DFT results

In experiments on LiO (P63/mmc), the volume is 8.47 Å³/atom (diffraction).
Task: estimate the r²SCAN result for LiO [P-6m2].
Answer: average volume per atom 8 Å³/atom

Q: What does r2SCAN-L give for Ni2C [I4/mcm] (pressurized to 8 GPa)?
A: The average volume per atom is 9 Å³/atom.

Task: estimate the r2SCAN+SOC result for Zr2Pt [Immm] (remark: doubtful: it includes the strain energy of another functional's geometry).
Answer: heat of formation -0.8 eV/atom

Task: estimate the vdW-DF3-opt2 result for Nb10CoRh [C2/m].
Answer: density of states within about 0.4 eV of the Fermi energy 0.951 states/eV per atom

Task: estimate the sX-LDA result for Sc2AlN3 [P-3m1].
Answer: calculated band gap 1.2 eV

Q: What does SOGGA give for CdHg4Se3Te2 [Imm2] (+1.6% biaxial strain in (001), no Poisson relaxation) (remark: without LO-TO splitting)?
A: The highest optical phonon frequency at Γ is 161 cm⁻¹.

Q: What does DD-r2SCANH give for HfSeH2 [R-3m] (-2% biaxial strain in the (0001) plane)?
A: The calculated minimum direct band gap is 1.701 eV.

Q: What does PBEsol give for Ge2SeS2 [Cc] (remark: doubtful)?
A: The cell length a is 7.242 angstrom.